| Compound | Space group | Case | Method | Remark | Highest optical phonon frequency at Γ [1/cm] | lab value |
|---|---|---|---|---|---|---|
| Ta8Ge3C | P422 | - | MACE-MPA-0 (machine-learned potential) | without LO-TO splitting | 292 | - |
| AlAsO4 | P21 | on the lattice of AlPO4 | MACE-MPA-0 (machine-learned potential) | without LO-TO splitting | 1071 | - |
| potassium mercury bismuth fluoride (KHgBiF6) | P-6 | - | SevenNet-l3i5 (machine-learned potential) | without LO-TO splitting | 391 | - |
| Ag2BaGeCl6 | R3 | - | DFT (r2SCAN) | without LO-TO splitting | 237 | - |
| intermetallic YMn2Sn2 | I4/mmm | - | DFT (r2SCAN) | not the ground state; without LO-TO splitting | 208 | - |
| B3 ZnO | - | - | PBEsol0 | without LO-TO splitting | 407 | ZnO (P63mc): highest zone-centre phonon 552 cm⁻¹ (the silent B1 mode, at 10 K, by inelastic neutron scattering, on a single crystal) |
| Zr2InN MAX phase | - | +0.75% biaxial strain in the (0001) plane | hybrid DFT (HSE06) | without LO-TO splitting | 519 | - |
| Mg3La3AlGa2Si3 | C2 | - | DFT (r2SCAN) | without LO-TO splitting | 349 | - |